Computed values

| Compound | Symmetry | Case | observed | Functional | Remark | Result |
|---|---|---|---|---|---|---|
| Ta2CrV2N5 | P3m1 | +1% uniaxial strain along [0001], other dimensions held | - | DFT (PBEsol) | - | average DOS within approximately ±0.2 eV of the Fermi level 0.253 states/eV per atom; ΔE vs. the undeformed cell 2.436 meV atom⁻¹; tension-positive uniaxial stress 8.631 GPa |
| IrCoSi2 | Pmn2_1 | - | - | PET-OMat-S (machine-learned potential) | - | formation energy from the elements -0.59 eV atom⁻¹ |
| ordered AlAs0.5P0.5 | P-4m2 | -3% uniaxial strain along [001] | - | PBE0@PBE | - | computed band-gap energy 2.44 eV |
| rock-salt TaC | Fm-3m | - | bulk modulus = 330 GPa | DFT (PBE) | - | bulk modulus K 326 GPa |
| ordered Ge0.5Si0.5O2 | I-4 | -1% biaxial strain in the (001) plane | - | WC | - | computed lowest direct bandgap 4.789 eV |
| LiSbS2 | C2/c | -0.5% biaxial strain in the (100) plane | - | DFT (PBEsol) | - | ΔE vs. the undeformed cell 0.300 meV atom⁻¹; ⟨σ_∥⟩ (tension positive) -0.419 GPa |
| Ni3Ag3GaBi | Pmm2 | at 10 GPa | - | PET-OMat-S (machine-learned potential) | - | average volume per atom 14.9 A^3/atom |
| NaBiTe2 | I41/amd | - | - | HSE06 hybrid DFT | - | computed band-gap energy 0.74 eV |
| Pd2CuSb | P-6m2 | - | - | PET-MAD-S 1.6 (machine-learned potential) | - | average volume per atom 18.1 A^3/atom |
| PbPdO2 | Imma | +1.5% uniaxial strain along [001], other dimensions held | - | DFT (PBE) | doubtful | average DOS within approximately ±0.2 eV of the Fermi level 0.061 states/eV per atom |
| 2H-GaAs | - | - | GaAs (F-43m): formation enthalpy = -71 kJ/mol, or -0.37 eV/atom (298 K, thermochemical tables) | r2SCAN meta-GGA | - | formation energy from the elements -0.45 eV atom⁻¹ |
| Fe5Co2 | Fmmm | +1.6% biaxial strain in the (001) plane | - | DFT (PBEsol) | - | average volume per atom 11.2 A^3/atom |
| TiNbCN | P3m1 | - | - | DFT (PBE) | - | volumetric mass density 6.368 g cm⁻³; mean nearest-neighbor separation 2.205 Å; lattice parameter a 3.009 Å; unit-cell edge length c 11.09 Å; Nb-site bond length averaged over the 6 nearest neighbours 2.237 Å |
| BaPbSn2O6 | P4/mmm | -1% uniaxial strain along [110] | - | DFT (PBE) | - | computed band-gap energy 0.75 eV |
| HfNbO4 | I41md | - | - | PW91 | - | computed band-gap energy 0.00 eV |
| BaSrZr2O6 | Amm2 | +2.4% biaxial strain in the (100) plane | - | rigid-ion Morse (force field) | doubtful | ΔE vs. the undeformed cell 20.69 meV atom⁻¹; ⟨σ_∥⟩ (tension positive) 8.863 GPa |